ωB97M-V/SMD//B3LYP-D4 with no outer waters gives [Sn(OH)2(H2O)]⁰(aq) (distorted trigonal pyramidal, singlet) a Wiberg bond order from Sn to hydroxide of 0.64 and a Wiberg bond order from Sn to water of 0.26.

rev-vdW-DF2 predicts that the dissociation of adsorbed CH3C(C)CH into adsorbed CH3C(C)C and H on Rh(111) has a C-H distance in the transition state (breaking bond) of 1.63 Å, a magnitude of the transition state's imaginary frequency (rigid slab) of 823 cm-1, a net Bader charge on the adsorbate in the transition state of -0.52 e and a zero-point correction to the forward barrier of -0.15 eV.

RPBE//rev-vdW-DF2 gives the reaction AlH(Me-amd)* → Al(Me-amd)* + H* on Al/Rh-terminated RhAl(110) (Me-amd: N,N'-dimethylacetamidinate) (remark: this method puts whole depositions too far uphill) a reaction energy (each species adsorbed separately) of -0.02 eV.

transition-state theory on r2SCAN+rVV10 gives the reaction Hf(NMe2)4 → C8H23HfN4* + H* (by C-H scission; Hf(NMe2)4 = tetrakis(dimethylamido)hafnium) at a full inhibitor layer of trimethylamine (bound by NMe3 → C3H8N* + ½ H2; 3.4 per nm²) on clean W(110) (1.48 nm² supercell, gas pressure 10 Pa) (remark: not checked against measurements; an unconfirmed saddle; assumes that the H is carried off; the inhibitors move aside, over an unknown barrier; with estimated vibrations) a log10 of the net rate per site in s⁻¹, ignoring competing reactions (150 °C) of -8.2, a log10 of the net rate per site in s⁻¹, ignoring competing reactions (250 °C) of -8.0 and a log10 of the net rate per site in s⁻¹, ignoring competing reactions (350 °C) of -7.8.

optB88-vdW//r2SCAN+rVV10 gives the reaction RuCp2 → C10H9Ru* + H* (by C-H scission; RuCp2 = bis(cyclopentadienyl)ruthenium) on bare Cu(111) (0.88 nm² cell) (remark: not checked against measurements) a reaction energy (from the separated reactants to the adsorbed products, with the surface annealed) of -0.27 eV.

r2SCAN+rVV10 predicts that 4H-SiC(0001), with one H on each top Si atom, after adsorbing 8.1 H per nm² (0.98 nm² slab cell) (remark: a rebuilt layer, which a real surface needn't reach; on the hexagonally stacked one of this polytype's two terraces) has a mean Bader charge before the modification (lifted surface Si bonded to 2 H of the added atoms) of 2.87 e.

PBEsol predicts that lanthanum monoiodide (LaI) in P63/mmc, No. 194 (remark: the structure isn't fully relaxed; without dispersion, so weakly bound layers or chains may lie too far apart) has a lattice constant a of 3.912 Å and a lattice constant c of 9.448 Å. In experiments on LaI (P63/mmc), a = 3.929, c = 9.712 Å (diffraction).

rev-vdW-DF2 predicts that SiI3CH3 adsorbed on Si-terminated PtSi(011) (axes b < a < c) has a C-H bond length within the adsorbate of 1.10 Å, a C-Si bond length within the adsorbate of 1.86 Å and a longest Si-I bond length within the adsorbate of 2.48 Å.

CCSD(T)//ωB97X-D3(BJ) gives the electron-impact fragmentation of C2H2 gas into the anion C2H⁻ and the atomic cation H⁺ (parent molecule: acetylene) (remark: not checked against measurements) a thermochemical threshold energy at 0 K of 16.30 eV.

transition-state theory on r2SCAN+rVV10 gives a Mo monomer on a pseudomorphic Ru monolayer supported on Mo(110) (remark: not checked against measurements; the added element's arrangement is assumed; the prefactor is assumed, and may be tenfold off) a rate per path of hopping in the easiest direction (25 °C) of 64 s⁻¹, a rate per path of hopping in the easiest direction (100 °C) of 13000 s⁻¹, a rate per path of hopping in the easiest direction (250 °C) of 6e+06 s⁻¹ and a rate per path of hopping in the easiest direction (400 °C) of 1.9e+08 s⁻¹.

HSE06 on r2SCAN+rVV10 geometries gives Ca-doped antipolar orthorhombic Pbca Hf0.5Zr0.5O2 with 3.12% Ca on the cation sites and 1.56% charge-compensating O vacancies on the O sites (on a (111) polar-phase template at 0% epitaxial strain, in its own energetically favored orientation, one Zr16Hf15CaO63 quasirandom configuration) (remark: not checked against measurements) a highest filled level relative to the polar Pca21 film's (aligned at the anions) of -0.11 eV and a lowest empty level relative to the polar Pca21 film's (aligned at the anions) of 0.20 eV.

rev-vdW-DF2 predicts that two-layer InSe in parallel orientation (lower layer AbbA, upper layer BccB) (P = 4 GPa along the layer normal, ABC notation starting at the bottom, uppercase for anion sites) (remark: not checked against measurements) has a valence band maximum relative to the vacuum above of -5.655 eV and a conduction band minimum relative to the vacuum above of -4.884 eV.

RPBE-D3//r2SCAN+rVV10 gives MgCp2 adsorbed on α-cristobalite SiO2(101) with 2.4 OSiMe3 and 2.4 OH per nm² (adsorbed without dissociation, 0.61/nm²) (remark: not checked against measurements; one of several forms of this termination) an adsorption energy (negative if bound) of -0.49 eV.

HSE06 gives a twofold-coordinated N with a dangling bond (bonded to two Si) near the Si4O5N2/Si(001) interface (within non-crystalline Si4O5N2, 4.5 Å from interface no. 2) (remark: one site in one model; one charge is only metastable; this method missed its lab check) a transition level above valence band of Si (0/-1) of -0.35 eV, a transition level below conduction band of Si (0/-1) of 1.47 eV, a transition level above valence band of amorphous Si4O5N2 (0/-1) of 2.01 eV and a transition level below conduction band of amorphous Si4O5N2 (0/-1) of 3.99 eV.

ωB97M-V/C-PCM//B3LYP-D4 predicts that the attack of H3PO4(aq) that breaks the Si–N bond of Si(NH2)F2-N(SiH3)2 (a cluster representing silicon nitride) (3 extra explicit H2O, [etchant] = 1 M, associative pathway) (remark: this method missed its lab check; in ωB97M-V/SMD it lies below a neighboring minimum, so is no barrier from that side) has a Gibbs energy of the second transition state relative to the separated reactants (2 H transfers, 25 °C) of 24.8 kJ/mol.

ωB97M-V/C-PCM//B3LYP-D4 gives Ge-Ge scission by OH⁻(aq) (Ge model cluster: GeH(GeH3)F-GeH3) (3 extra explicit H2O, [etchant] = 1 M, associative pathway) (remark: this method missed its lab check; the change with temperature is unreliable; ωB97M-V's barriers for Ge and SiGe are far above those from measured etch rates) a log10 of the Eyring rate per bond in s⁻¹ (80 °C, 1 mol/L of etchant) of 0.0.

PBE0-D3(BJ)//ωB97X-D3(BJ) predicts that F atom loss from gaseous RuF2 to form RuF (remark: not checked against measurements) has a bond dissociation energy at 0 K of 5.15 eV.

ωB97M-V/SMD//B3LYP-D4 gives the aqueous reaction CH3C(O)OOH + H8OSi4 (SMILES O[SiH]1[SiH2][SiH2][SiH2]1) → CH3COOH + H8O2Si4 (SMILES O[SiH]1O[SiH2][SiH2][SiH2]1) (undissociated molecules at 1 mol/L in pure water, no explicit solvent) (remark: checked against only a few measurements) a Gibbs energy of reaction at 25 °C of -552.7 kJ/mol and an electronic energy of reaction of -563.4 kJ/mol.

transition-state theory on optB88-vdW//r2SCAN+rVV10 predicts that the reaction HfCl4 → HfCl3* + Cl* at a full inhibitor layer of ethanol (bound by EtOH → C2H5O* + ½ H2; 4.2 per nm²), less one molecule per cell, on bare Pt(111) (1.67 nm² cell, gas at 10 Pa) (remark: not checked against measurements; a lower path may exist; from a constrained structure, not a true saddle; the inhibitors move aside, over an unknown barrier; the product can fall back, so it assumes a further step that takes 1 s; with estimated vibrations) has a log10 of the net rate per site in s⁻¹, ignoring competing reactions (150 °C) of -8.6, a log10 of the net rate per site in s⁻¹, ignoring competing reactions (250 °C) of -6.8 and a log10 of the net rate per site in s⁻¹, ignoring competing reactions (350 °C) of -6.2.

HISS gives an O vacancy near the (1-100)-oriented 4H-SiC/SiO2 interface (layer: amorphous SiO2, distance from interface 2: 5.5 Å, bonded atoms: 2 Si) (remark: one site in one model; a metastable level in HSE06; the same calculation in HSE06 missed its lab check) a transition level above valence band of 4H-SiC (+2/+1) of 1.44 eV and a transition level above valence band of 4H-SiC (+1/0) of 0.22 eV.

PBEsol + defect scattering theory predicts that Fe on Si's site in CoSi2 in Fm-3m (remark: not checked against measurements) has a residual resistivity in the dilute limit of 20.6 μΩ cm per at.%.

r2SCAN predicts that an In atom (bonded to 6 O; to 5 O without the defect; 2.67 Å from the defect) at interstitial H (charge -1; as a hydroxyl; nearest metals Zn at 2.4 Å, In at 2.6 Å, Zn at 2.6 Å, In at 2.7 Å and Zn at 2.9 Å) in amorphous multicomponent oxide with In, Ga and Zn cations in a mole ratio of 5:1:3 (remark: such values missed their lab check, which had only other elements; a learned potential made the glass; it may ionize in a larger cell; metals trap two of the electrons, and in HSE06 such forms are almost never as stable as charge +1; includes a lasting rearrangement of the glass; the sign means little, as η is near 1) has a quadrupole coupling C_Q of ¹¹⁵In of -213 MHz and a field-gradient asymmetry η of 0.98.

transition-state theory on r2SCAN-D4//PBE0-D3(BJ) predicts that the gas-phase reaction BMe2(NEtMe) → BHMe2 + MeN=CHMe (remark: not checked against measurements) has a log10 of the high-pressure rate constant in s⁻¹ (200 °C) of -11.3, a log10 of the high-pressure rate constant in s⁻¹ (300 °C) of -7.1 and a log10 of the high-pressure rate constant in s⁻¹ (400 °C) of -4.0.

PBE0-D3(BJ)//ωB97X-D3(BJ) gives the gas-phase dissociative ionization e⁻ + CH2Ph → C7H6 (SMILES [CH]c1ccccc1) + H⁺ + 2 e⁻ (parent molecule: benzyl radical) (remark: not checked against measurements; a ground state's spin is unsure) a thermochemical threshold energy at 0 K of 18.23 eV.